Computed values

Sn₂CdMgSb₄ [#82] by DFT-PBEsol => enthalpy of formation -0.05 eV/atom
Fe2Pd2Ni3 [C2/m], +0.8% biaxial strain in the (001) plane by DFT-PBEsol => magnetization M 1.18 μB/atom
cubic CdTe by DFT-HSE06 => atomic volume 35.3 Å3/atom; vs experimental value: volume = 34.01 Å³/atom (diffraction)
Cs2TeO2F4 [I4/mmm] by TPSS => atomic volume 23.2 Å3/atom
ZrNb3Pt8 [Immm] by DFT-PBEsol => ΘD (elastic) 284.3 K
Zr₅SSe₅Te₄ [#156] by PET-MAD-S 1.6 (machine-learned potential) (remark: doubtful: it includes the strain energy of another functional's geometry) => enthalpy of formation -1.39 eV/atom
SnCdAg₂SSe₃ [#8] by DFT-HSE06 => theoretical electronic band gap 0.84 eV
ZrRu5Si4 [P4/mmm] by DFT-HSE06 => enthalpy of formation -0.80 eV/atom
TaCr₈ [#139] by DFT-PBEsol => enthalpy of formation 0.04 eV/atom
AlPtAgTi [#119] by DFT-PBEsol => density of states within about 0.2 eV of the Fermi energy 0.438 states/eV per atom, mean Fermi velocity ⟨vF⟩ 2.809 10⁵ m/s, Voigt–Reuss–Hill shear modulus 33.30 GPa, Young's modulus (Voigt–Reuss–Hill average) 93.78 GPa, ν_VRH 0.408
Al₃Pt₂Nb [#123] by DFT-r2SCAN => atomic volume 15.1 Å3/atom
MgZrIrIn [F-43m] by DFT-PBEsol => effective mass of electrons 1.05 mₑ
Ti₄SrBa₅O₁₄ [#38], -0.5% uniaxial strain along [001] by CHGNet 0.3.0 (machine-learned potential) => ΔE vs. the undeformed cell 0.148 meV/atom, uniaxial stress (tension positive) -0.643 GPa
AlCuS₂ [#31] by DFT-HSE06 (remark: doubtful: it includes the strain energy of another functional's geometry) => total energy with respect to the I4̄2d-ordered phase 108.7 meV/atom
AuCl₃ [#14] by rev-vdW-DF2 => directionally averaged hole effective mass (harmonic mean) 1.829 mₑ
KLuO2 [P63/mmc] by rSCAN => theoretical electronic band gap 4.17 eV
Kr [Im-3m] by HSE06+D3 (remark: doubtful: two programs disagree under rVV10) => atomic volume 55.4 Å3/atom
MnIr [#123], +1.5% biaxial strain in the (001) plane by DFT-HSE06 => density of states within about 0.4 eV of the Fermi energy 0.747 states/eV per atom, spin polarisation near the Fermi level -8.21 %, maximum atom-resolved spin moment 3.957 μ_B
Al₅CoNi₄ [#123] by SevenNet-0 (machine-learned potential) => softest optical mode frequency at q = 0 (negative if unstable) 73.91 cm-1
CrCdTlBr₆ [#149] by PBEsol+DMFT => largest persistent d-electron local moment in the paramagnet 3.150 μ_B, largest instantaneous d-shell magnetic moment 3.325 μ_B
Ti₃LuN₄ [#194] by DFT-r2SCAN => stiffness matrix element C33 510.2 GPa, stiffness matrix element C44 182.6 GPa, ν_VRH 0.221, isotropic aggregate VP 8.150 km s⁻¹, shear sound speed (polycrystalline) 4.878 km s⁻¹, ΘD (elastic) 739.5 K
HgNa₂SiSe₃Te [#8] by PET-MAD-S 1.6 (machine-learned potential) => atomic volume 28.0 Å3/atom
ordered Si₀.₅Ge₀.₅ [#156] by DFT-HSE06 => stiffness matrix element C33 193.4 GPa, stiffness matrix element C44 53.75 GPa, ν_VRH 0.203, Vickers hardness (empirical model) 9.524 GPa, isotropic aggregate VP 6.578 km s⁻¹, shear sound speed (polycrystalline) 4.014 km s⁻¹
RhLiCs₂F₆ [#164] by WC (remark: doubtful: it includes the strain energy of another functional's geometry) => enthalpy of formation -2.37 eV/atom
Fe2Pd6Au [Fmmm], no spin by DFT-PBEsol (remark: doubtful) => energy relative to the ferromagnetically initialized state 1029 meV per Fe atom
VCu₃SSe₃ [#160] by DFT-r2SCAN => stiffness matrix element C13 27.12 GPa, stiffness matrix element C33 66.87 GPa, stiffness matrix element C44 27.66 GPa, ν_VRH 0.252, isotropic aggregate VP 3.862 km s⁻¹, shear sound speed (polycrystalline) 2.225 km s⁻¹
PtIrSr₂Si₂ [#115], +1.8% shear strain between [100] and [001] by DFT-r2SCAN => average distance from each atom to its closest neighbor 2.680 Å, shortest center-to-vertex distance in the Sr coordination polyhedron 3.193 Å, distance from Sr to its farthest first-shell neighbor 3.450 Å
NiUC₂ [#129] by DFT-PBEsol => magnetization M 0.13 μB/atom
YRbS₂ [#166], +2.4% shear strain between [11-20] and [0001] by HSE06@PBE => theoretical electronic band gap 3.37 eV; vs experimental value: YRbS2 (R-3m): band gap = 4.04 eV (doped, band edge in photoluminescence excitation)
Mg₅SSeTe₃ [#160] by DFT-HSE06 => theoretical electronic band gap 2.55 eV
C₂H₃AuClN [#11], at 1.5 GPa by rVV10 => atomic volume 12.8 Å3/atom
La₄AsTe₇ [#115] by DFT-HSE06 => density of states within about 0.4 eV of the Fermi energy 0.149 states/eV per atom